{"compound": "D022 titanium trialuminide", "method": "PBEsol", "a-axis length [Å]": 3.816, "cell length c [Å]": 8.556, "D_calc [g/cm3]": 3.434, "nearest-neighbor distance averaged over all atoms [Å]": 2.698, "shortest bond length from Al to its first coordination sphere [Å]": 2.698, "longest Al–neighbour distance in the first coordination sphere [Å]": 2.866, "experiment": "a = 3.854, c = 8.584 Å (DO22, powder diffraction), density = 3.36 g/cm³"}
{"compound": "CaCuO2", "space_group": "P4/mmm", "method": "PBEsol", "a-axis length [Å]": 3.817, "cell length c [Å]": 3.150, "D_calc [g/cm3]": 4.908, "nearest-neighbor distance averaged over all atoms [Å]": 2.050, "experiment": "a = 3.85, c = 3.16 Å (tetragonal)"}
{"compound": "layered LiRhO2", "space_group": "R-3m", "system": "-3% biaxial strain in the (0001) plane", "method": "PBEsol", "a-axis length [Å]": 2.959, "cell length c [Å]": 14.32, "D_calc [g/cm3]": 6.508, "nearest-neighbor distance averaged over all atoms [Å]": 2.063, "shortest bond length from O to its first coordination sphere [Å]": 2.041, "longest O–neighbour distance in the first coordination sphere [Å]": 2.128, "experiment": "unstrained LiRhO2 (R-3m): a = 3.018, c = 14.2 Å (powder)"}
{"compound": "YGa2", "space_group": "P6/mmm", "system": "-2.25% biaxial strain parallel to (11-20)", "method": "PBEsol", "a-axis length [Å]": 4.104, "cell length c [Å]": 3.955, "D_calc [g/cm3]": 6.461, "nearest-neighbor distance averaged over all atoms [Å]": 2.602, "shortest bond length from Ga to its first coordination sphere [Å]": 2.373, "longest Ga–neighbour distance in the first coordination sphere [Å]": 2.400, "experiment": "unstrained YGa2 (P6/mmm): a = 4.211, c = 4.112 Å (diffraction)"}
{"compound": "antifluorite dilithium selenide", "space_group": "Fm-3m", "system": "pressure: 3 GPa", "method": "PBEsol", "a-axis length [Å]": 5.795, "D_calc [g/cm3]": 3.169, "nearest-neighbor distance averaged over all atoms [Å]": 2.509, "shortest bond length from Li to its first coordination sphere [Å]": 2.509, "longest Li–neighbour distance in the first coordination sphere [Å]": 2.509, "change in cell volume [%]": -7.062, "experiment": "Li2Se (Fm-3m) at ambient pressure: density = 2.91 g/cm³; Li2Se (fluorite, Fm-3m) at ambient pressure: a = 6 Å (X-ray diffraction)"}
{"compound": "SrGaSiH", "space_group": "P3m1", "method": "PBEsol", "a-axis length [Å]": 4.149, "cell length c [Å]": 4.840, "D_calc [g/cm3]": 4.290, "experiment": "a = 4.188, c = 5.003 Å (diffraction)"}
{"compound": "cadmium diarsenide", "space_group": "I4_122", "system": "pressure: 1 GPa", "method": "PBEsol", "a-axis length [Å]": 7.882, "cell length c [Å]": 4.662, "D_calc [g/cm3]": 6.014, "nearest-neighbor distance averaged over all atoms [Å]": 2.524, "shortest bond length from Cd to its first coordination sphere [Å]": 2.672, "longest Cd–neighbour distance in the first coordination sphere [Å]": 2.672, "experiment": "CdAs2 (I4122) at ambient pressure: density = 5.86 g/cm³ (293 K); CdAs2 (tetragonal, I4122) at ambient pressure: a = 7.95, c = 4.68 Å"}
{"compound": "NaMgAs", "space_group": "P4/nmm", "system": "-2% biaxial strain parallel to (001)", "method": "PBEsol", "a-axis length [Å]": 4.288, "cell length c [Å]": 7.202, "D_calc [g/cm3]": 3.065, "nearest-neighbor distance averaged over all atoms [Å]": 2.772, "shortest bond length from Na to its first coordination sphere [Å]": 2.977, "longest Na–neighbour distance in the first coordination sphere [Å]": 3.595, "experiment": "unstrained NaMgAs (P4/nmm): a = 4.422 Å"}
{"compound": "CsCl-type CaTl", "method": "PBEsol", "a-axis length [Å]": 3.823, "D_calc [g/cm3]": 7.263, "nearest-neighbor distance averaged over all atoms [Å]": 3.311, "experiment": "a = 3.847 Å (CsCl type)"}
{"compound": "GaAlP2", "space_group": "P3m1", "method": "PBEsol", "a-axis length [Å]": 3.846, "cell length c [Å]": 6.333, "D_calc [g/cm3]": 3.247, "nearest-neighbor distance averaged over all atoms [Å]": 2.359, "shortest bond length from Ga to its first coordination sphere [Å]": 2.360, "longest Ga–neighbour distance in the first coordination sphere [Å]": 2.364}
{"compound": "Nowotny–Juza lithium zinc arsenide", "system": "pressure: 4 GPa", "method": "PBEsol", "a-axis length [Å]": 5.776, "D_calc [g/cm3]": 5.076, "nearest-neighbor distance averaged over all atoms [Å]": 2.501, "shortest bond length from Zn to its first coordination sphere [Å]": 2.501, "longest Zn–neighbour distance in the first coordination sphere [Å]": 2.501, "change in cell volume [%]": -5.607, "experiment": "LiZnAs (zincblende, F-43m) at ambient pressure: density = 4.58 g/cm³; LiZnAs (C1, F-43m) at ambient pressure: a = 5.91 Å"}
{"compound": "LiBaAs", "space_group": "P-6m2", "method": "PBEsol", "a-axis length [Å]": 4.500, "cell length c [Å]": 4.530, "D_calc [g/cm3]": 4.581, "nearest-neighbor distance averaged over all atoms [Å]": 2.881, "shortest bond length from As to its first coordination sphere [Å]": 2.598, "longest As–neighbour distance in the first coordination sphere [Å]": 2.598}